| formula | symmetry | system | functional | remark | computed bandgap energy [eV] | observed |
|---|---|---|---|---|---|---|
| ScGe2SbS5 | - | sheet, +0.5% biaxial strain in its plane | DFT (PBEsol) | - | 0.81 | - |
| SnO2 | C2/c, #15 | - | revPBE+D3(BJ) | - | 1.10 | SnO2 (phase not stated): band gap = 3.5 eV (before swift heavy ion irradiation) |
| W3MoSe7Te | Cm, #8 | [001], [010] shear strain component = +3.38% | r2SCAN+rVV10 | - | 0.98 | - |
| FeCo2NiB4 | Pm, #6 | -2% biaxial strain parallel to (010) | MS2 | doubtful: the gap is so narrow that the bands may be crossed or inverted | 0.07 | - |
| Li2SrTa2O7 | I4/mmm | - | HSE06@PBE | - | 4.00 | band gap = 3.9 eV (powder, diffuse reflectance) |
| WMoAl10 | P312 | at 8 GPa | RPBE+SOC | - | 0.00 | - |
| SnSiC2 | P-4m2 | +0.8% biaxial strain in the (001) plane | GW (G0W0@PBE) | - | 1.73 | - |
| CdBe4S3Se2 | R3m, #160 | - | r2SCAN+rVV10 | - | 2.54 | - |
| LiBaF3 | Pm-3m, #221 | - | GW (G0W0@PBE) | - | 9.88 | band gap = 9.8 eV |
| HfWTi2Si4 | Pm | -0.8% uniaxial strain along [100] | DFT (PBEsol) | - | 0.00 | - |
| WAl | Imma | - | DFT (PBE) | - | 0.00 | - |
| AgSbS2 | Pmmm, #47 | - | DFT (PBE) | - | 0.00 | AgSbS2 (phase not stated): band gap = 1.73 eV |
| orthorhombic SnSe | Pnma, #62 | +2.25% [010] uniaxial strain | PBE0@PBE | - | 1.78 | unstrained SnSe (orthorhombic (GeS-type, Pnma)): band gap = 0.89 eV (single crystal, 300 K, optical absorption) |
| WMo3Te8 | Pmm2, #25 | - | SCAN | - | 0.86 | - |
| Pt3TeSe3S2 | R3, #146 | - | DFT (PBEsol) | - | 0.00 | - |
| Ba3ZrTi2O9 | Pmm2 | - | HSE06 hybrid DFT | - | 3.65 | - |